Calculated properties

1. MgO2 [Pa-3]: DD-r²SCANH calculated band-gap energy 8.98 eV; vs expt.: MgO2 (Pa-3): optical gap 4.41 eV (nanostructure, UV-Vis absorption)
2. Cu1 Zn1 Zr2 [P4/mmm]: HSE06 hybrid DFT (remark: without LO-TO splitting) maximum zone-center phonon frequency (no LO-TO splitting) 181 1/cm
3. Au4 Sb1 Sn1 [P4/mmm]: MS-PBEl DOS within ~0.2 eV of E_F 0.303 states/eV per atom
4. K2 Nb1 O6 Sb1 [Fm-3m]: r2SCAN meta-GGA (remark: doubtful) reciprocal of the direction-averaged inverse hole effective mass 1.363 m0
5. VPt [P21/m]: DFT-LDA DOS within ~0.2 eV of E_F 0.989 states/eV per atom, mean Fermi speed 3.132 10⁵ m/s
6. Zr6AlSn [P4/mmm]: PET-OMAD-S (machine-learned potential) c44 59.84 GPa, ν_H 0.323, longitudinal acoustic velocity (polycrystalline average) 4.588 km s⁻¹, shear sound speed (polycrystalline) 2.347 km s⁻¹, Debye temperature (elastic) 284.5 K
7. rhombohedral trinickel carbide: WC DOS within ~0.2 eV of E_F 0.648 states/eV per atom
8. Cd1 Mg2 Se4 Zn1 [P-42m], in the Mg2CdZnS4 lattice: r2SCAN meta-GGA mean distance to the closest neighbouring atom 2.405 Å, Se-site bond length averaged over the 4 nearest neighbours 2.446 Å
9. TiV2Mn [Immm]: HSEsol DOS within ~0.4 eV of E_F 0.644 states/eV per atom
10. In4 Ni1 Pd3 [Im-3m]: r2SCAN meta-GGA K_0 134 GPa
11. F4 H2 K1 Rb1 [I422]: PET-MAD-S 1.6 (machine-learned potential) E_f -2.43 eV atom⁻¹
12. Au1 Cu1 Pd2 Sc2 [Amm2]: HSE12s DOS within ~0.2 eV of E_F 0.483 states/eV per atom
13. Cu1 Ti1 W1 [P4/nmm]: DFT-LDA calculated band-gap energy 0.00 eV
14. Ba1 Eu1 Ge4 Ir2 Ru2 [C222]: GGA-PBEsol atomic volume 18.9 A^3/atom
15. Cd1 Cu2 Se4 Si1 [Pmn2_1]: HSE06 hybrid DFT length of lattice vector a 8.044 Å, b-axis lattice constant 6.865 Å, unit cell dimension c 6.597 Å, calculated density 5.319 g/cm3, mean distance to the closest neighbouring atom 2.370 Å, smallest first-neighbour distance of copper 2.431 Å
16. Ba1 Br1 Lu1 O6 [P312]: HSE06 hybrid DFT calculated minimum vertical band gap 2.937 eV
17. S1 Ti2 [P6_3/mmc], in the Ti2Se lattice: optB86b-vdW DOS within ~0.2 eV of E_F 0.826 states/eV per atom
18. Hf5 Ni3 [P4/mmm]: SCAN (remark: doubtful: it includes the strain energy of another functional's geometry) E_f -0.35 eV atom⁻¹
19. ZnSiN2 [R-3m], +1% uniaxial strain along [11-20], other dimensions held: HSE06+BSE RI at 589 nm (incl. excitons) 2.536; vs expt.: ZnSiN2 (Pna21): refractive index 2.205 (film, at 676.4 nm, along c, TE max guided mode, assumed to be n_z)
20. Li2TlPO4 [I-42m], -1.5% uniaxial strain along [100]: HSE06 hybrid DFT calculated band-gap energy 4.45 eV
21. Cs1 H1 Te3 [P2_1]: GGA-PBEsol E_f -0.29 eV atom⁻¹
22. O2 Sc4 Se1 Sn1 [P-6m2]: r2SCAN meta-GGA DOS within ~0.2 eV of E_F 0.392 states/eV per atom
23. Hf4AgGaN2 [P-6m2]: r2SCAN meta-GGA (remark: doubtful) λ_ep 0.536
24. As1 P1 Ta2 [Imm2]: GGA-PBEsol lowest zone-center optical phonon frequency (negative if imaginary) 131.1 1/cm
25. Bi2 Cs1 Mg4 Sb1 [P4/mmm]: r2SCAN meta-GGA reciprocal of the direction-averaged inverse hole effective mass 0.727 m0
26. Sr2SiO4 [I4/mmm]: rMS-RPBEl atomic volume 12.5 A^3/atom
27. Al4 Bi3 Sb1 [P-43m]: rSCAN conduction-band effective mass 0.03 m0
28. Ag1 Ga3 Sc2 [P3m1]: SOGGA DOS within ~0.2 eV of E_F 0.349 states/eV per atom
29. Mo5 W3 [C2]: EAM (force field) isotropic shear modulus μ (Hill approximation) 135.8 GPa, E_Hill 353.7 GPa, ν_H 0.303, longitudinal acoustic velocity (polycrystalline average) 5.954 km s⁻¹, shear sound speed (polycrystalline) 3.168 km s⁻¹, Debye temperature (elastic) 419.8 K
30. BaPtInSn2 [Imm2]: rev-vdW-DF2 lowest zone-center optical phonon frequency (negative if imaginary) 40.07 1/cm
31. Ga3 Ge2 Ti3 Zn1 [P-62m]: AM05 atomic volume 15.3 A^3/atom
32. In1 V2 Zn5 [C222]: HSE12s atomic volume 16.7 A^3/atom